[EAM (force field)] Mo2Co (No. 140): shear modulus (Hill average) = 126.9 GPa, Young's modulus (Hill average) = 326.1 GPa, elastic constant C11 = 415.5 GPa, elastic constant C12 = 192.5 GPa, elastic constant C13 = 169.6 GPa, elastic constant C33 = 380.2 GPa
[DFT (r2SCAN)] Pb6S5Se (No. 164): shear modulus (Hill average) = 31.74 GPa, Young's modulus (Hill average) = 80.30 GPa, elastic constant C11 = 96.93 GPa, elastic constant C12 = 30.30 GPa, elastic constant C13 = 43.49 GPa
[PET-OMat-S (machine-learned potential)] Sb2RuFeO6 (No. 146): shear modulus (Hill average) = 14.97 GPa, Young's modulus (Hill average) = 40.78 GPa, elastic constant C11 = 118.2 GPa, elastic constant C12 = 71.67 GPa, elastic constant C13 = 11.23 GPa, elastic constant C33 = 65.28 GPa
[DFT (r2SCAN)] YB6 (Pm-3m) (remark: doubtful): shear modulus (Hill average) = 88.54 GPa, elastic constant C44 = 41.57 GPa, Poisson's ratio (Hill average) = 0.288, longitudinal speed of sound in a polycrystal = 8.925 km/s, transverse speed of sound in a polycrystal = 4.870 km/s, elastic Debye temperature = 756.4 K [lab value: Debye temperature = 922 K]
[MACE-MPA-0 (machine-learned potential)] LaYTe3 (No. 156): shear modulus (Hill average) = 10.19 GPa, Young's modulus (Hill average) = 28.16 GPa, elastic constant C11 = 55.02 GPa, elastic constant C12 = 37.18 GPa, elastic constant C13 = 32.95 GPa, elastic constant C33 = 45.50 GPa
[PET-OMat-S (machine-learned potential)] Mg3HgS2Se2 (Cm): shear modulus (Hill average) = 16.29 GPa, Young's modulus (Hill average) = 43.92 GPa, Poisson's ratio (Hill average) = 0.348, longitudinal speed of sound in a polycrystal = 4.190 km/s, transverse speed of sound in a polycrystal = 2.022 km/s, elastic Debye temperature = 228.9 K
[DFT (r2SCAN)] ordered GaP0.25Sb0.75 (No. 215): shear modulus (Hill average) = 38.45 GPa, Young's modulus (Hill average) = 94.91 GPa, elastic constant C11 = 96.45 GPa, elastic constant C12 = 41.02 GPa, elastic constant C44 = 47.89 GPa
[MACE-MPA-0 (machine-learned potential)] ordered Ta0.5Nb0.5C (No. 187): shear modulus (Hill average) = 77.40 GPa, Young's modulus (Hill average) = 212.9 GPa
[PET-OMat-S (machine-learned potential)] Co2Ni3Si10 (No. 12): shear modulus (Hill average) = 47.61 GPa, Young's modulus (Hill average) = 129.1 GPa
[MACE-MPA-0 (machine-learned potential)] CdMg6Se2Te5 (R3m): shear modulus (Hill average) = 13.43 GPa, Young's modulus (Hill average) = 36.14 GPa, elastic constant C11 = 60.63 GPa, elastic constant C12 = 29.91 GPa, elastic constant C13 = 25.53 GPa, elastic constant C33 = 67.01 GPa
[PET-OMat-S (machine-learned potential)] InSc2N3 (Immm), on the lattice of YSc2N3: shear modulus (Hill average) = 96.99 GPa, Young's modulus (Hill average) = 238.2 GPa
[DFT (PBE)] wurtzite zinc(II) selenide (No. 186): shear modulus (Hill average) = 26.43 GPa, Young's modulus (Hill average) = 68.60 GPa, elastic constant C11 = 93.93 GPa, elastic constant C12 = 42.30 GPa, elastic constant C13 = 31.37 GPa [lab value: ZnSe (F-43m): shear modulus = 29 GPa (polycrystal, 298 K), Young's modulus = 70.3 GPa (polycrystal, CVD)]
[MACE-MPA-0 (machine-learned potential)] Ag3Li3Ga2 (No. 187): shear modulus (Hill average) = 20.07 GPa, Young's modulus (Hill average) = 53.31 GPa, elastic constant C11 = 75.77 GPa, elastic constant C12 = 48.90 GPa, elastic constant C13 = 29.04 GPa, elastic constant C33 = 99.67 GPa
[MACE-MPA-0 (machine-learned potential)] Na2NiO2 (No. 139) (remark: not the ground state): shear modulus (Hill average) = 24.38 GPa, Young's modulus (Hill average) = 61.04 GPa, elastic constant C11 = 67.77 GPa, elastic constant C12 = 23.83 GPa, elastic constant C13 = 21.46 GPa, elastic constant C33 = 106.2 GPa
[PET-OMat-S (machine-learned potential)] ZrTiTaN3 (P3m1): shear modulus (Hill average) = 124.0 GPa, Young's modulus (Hill average) = 323.6 GPa, elastic constant C11 = 423.4 GPa, elastic constant C12 = 176.2 GPa, elastic constant C13 = 223.1 GPa, elastic constant C33 = 395.1 GPa
[PET-OMat-S (machine-learned potential)] HfTiNbVN4 (P2/m): shear modulus (Hill average) = 134.4 GPa, Young's modulus (Hill average) = 343.4 GPa, Poisson's ratio (Hill average) = 0.277, longitudinal speed of sound in a polycrystal = 7.175 km/s, transverse speed of sound in a polycrystal = 3.983 km/s, elastic Debye temperature = 604.3 K
[rVV10] ordered GaTe0.25Se0.75 (No. 156): shear modulus (Hill average) = 15.93 GPa, Young's modulus (Hill average) = 40.49 GPa, elastic constant C11 = 76.91 GPa, elastic constant C12 = 19.50 GPa, elastic constant C13 = 12.71 GPa, elastic constant C33 = 38.33 GPa
[DFT (PBEsol)] ordered GaP0.5As0.5 (No. 156), on the lattice of Al2PAs: shear modulus (Hill average) = 46.64 GPa, Young's modulus (Hill average) = 115.1 GPa, elastic constant C11 = 139.9 GPa, elastic constant C12 = 44.39 GPa, elastic constant C13 = 28.98 GPa
[PET-MAD-S 1.6 (machine-learned potential)] Cd3SeTe2 (No. 44): shear modulus (Hill average) = 13.03 GPa, Young's modulus (Hill average) = 35.28 GPa, Poisson's ratio (Hill average) = 0.354, longitudinal speed of sound in a polycrystal = 3.203 km/s, transverse speed of sound in a polycrystal = 1.522 km/s, elastic Debye temperature = 158.8 K
[SevenNet-0+D3(BJ) (machine-learned potential)] ordered W0.25Mo0.75S2 (No. 25): shear modulus (Hill average) = 32.98 GPa, Young's modulus (Hill average) = 85.76 GPa, Poisson's ratio (Hill average) = 0.300
[MACE-MPA-0 (machine-learned potential)] SrLaFe2O6 (No. 123): shear modulus (Hill average) = 83.42 GPa, Young's modulus (Hill average) = 212.6 GPa, elastic constant C11 = 259.5 GPa, elastic constant C12 = 107.2 GPa, elastic constant C13 = 107.4 GPa, elastic constant C33 = 247.8 GPa
[GFN1-xTB (tight binding)] silicon carbide (No. 44): shear modulus (Hill average) = 66.63 GPa, Young's modulus (Hill average) = 178.3 GPa, Poisson's ratio (Hill average) = 0.338, longitudinal speed of sound in a polycrystal = 9.698 km/s, transverse speed of sound in a polycrystal = 4.798 km/s, elastic Debye temperature = 710.4 K [lab value: SiC (3C, F-43m): Debye temperature = 1200 K; SiC (6H, P63mc): Poisson's ratio = 0.17; SiC (alpha, P63mc): shear modulus = 178 GPa (ceramic, 298 K, sintered, >98 wt% SiC, bulk density 3.14-3.18 g/cm3); SiC (phase not stated): Young's modulus = 470 GPa (platelets), longitudinal speed of sound = 11400 m/s, transverse speed of sound = 7.49 km/s]
[MACE-MPA-0 (machine-learned potential)] Cu2Co3Ni3 (No. 99): shear modulus (Hill average) = 87.40 GPa, Young's modulus (Hill average) = 226.0 GPa, elastic constant C11 = 246.7 GPa, elastic constant C12 = 143.9 GPa, elastic constant C13 = 147.2 GPa, elastic constant C33 = 269.2 GPa
[PET-OMat-S (machine-learned potential)] hafnium monocarbide (No. 225), on the lattice of TiC: shear modulus (Hill average) = 297.2 GPa, Young's modulus (Hill average) = 749.0 GPa, elastic constant C11 = 1150 GPa, elastic constant C12 = 206.2 GPa, elastic constant C44 = 216.1 GPa, Poisson's ratio (Hill average) = 0.260 [lab value: unstrained HfC (B1 NaCl, Fm-3m): shear modulus = 195 GPa (298 K); unstrained HfC (rock salt, Fm-3m): Young's modulus = 424 GPa, Poisson's ratio = 0.17]
[MACE-MPA-0+D3(BJ) (machine-learned potential)] ordered AlP0.75As0.25 (No. 38): shear modulus (Hill average) = 41.35 GPa, Young's modulus (Hill average) = 109.0 GPa, Poisson's ratio (Hill average) = 0.318, Vickers hardness (empirical estimate) = 6.244 GPa, longitudinal speed of sound in a polycrystal = 7.494 km/s, transverse speed of sound in a polycrystal = 3.868 km/s
[PET-OMat-S (machine-learned potential)] EuSiN2 (No. 156): shear modulus (Hill average) = 67.34 GPa, Young's modulus (Hill average) = 168.7 GPa, elastic constant C11 = 174.0 GPa, elastic constant C12 = 56.37 GPa, elastic constant C13 = 75.64 GPa, elastic constant C33 = 298.6 GPa
[PET-OMAD-S (machine-learned potential)] L12 AuCu3 (No. 221): shear modulus (Hill average) = 48.43 GPa, Young's modulus (Hill average) = 131.3 GPa, elastic constant C11 = 191.4 GPa, elastic constant C12 = 130.9 GPa, elastic constant C44 = 66.40 GPa [lab value: C11 = 190.7 GPa (single crystal), C12 = 135 GPa (L1_2, single crystal, 298 K), C44 = 66.3 GPa (fcc, single crystal, ordered); AuCu3 (fcc, Fm-3m): Young's modulus = 114.74 GPa (polycrystal)]
[DFT (PBE)] Cd2AsCl (No. 156) (remark: doubtful): shear modulus (Hill average) = 3.79 GPa, Young's modulus (Hill average) = 10.82 GPa, elastic constant C11 = 46.51 GPa, elastic constant C12 = 43.35 GPa, elastic constant C13 = 12.48 GPa, elastic constant C33 = 24.97 GPa
[PET-MAD-S 1.6 (machine-learned potential)] iridium: shear modulus (Hill average) = 181.9 GPa, Young's modulus (Hill average) = 446.6 GPa, elastic constant C11 = 474.1 GPa, elastic constant C12 = 173.1 GPa, elastic constant C44 = 206.3 GPa, Poisson's ratio (Hill average) = 0.228 [lab value: shear modulus = 210 GPa (fcc, 293 K), Young's modulus = 515 GPa (fcc), C11 = 580 GPa (single crystal, 300 K), C12 = 242 GPa (fcc, 298 K), C44 = 270 GPa (0 K), Poisson's ratio = 0.2495 (cubic, 298 K)]
[PET-OMAD-S (machine-learned potential)] Ti6C5 (No. 12): shear modulus (Hill average) = 149.9 GPa, Young's modulus (Hill average) = 356.6 GPa, Poisson's ratio (Hill average) = 0.189, longitudinal speed of sound in a polycrystal = 9.004 km/s, transverse speed of sound in a polycrystal = 5.576 km/s, elastic Debye temperature = 826.4 K
[PET-OMat-S (machine-learned potential)] Ni3Pd (P-6m2): shear modulus (Hill average) = 63.04 GPa, Young's modulus (Hill average) = 170.2 GPa, elastic constant C11 = 289.3 GPa, elastic constant C12 = 151.6 GPa, elastic constant C13 = 126.3 GPa, elastic constant C33 = 310.9 GPa
[PET-OMat-S (machine-learned potential)] Ag3Au3Sn2 (No. 6): shear modulus (Hill average) = 12.23 GPa, Young's modulus (Hill average) = 34.78 GPa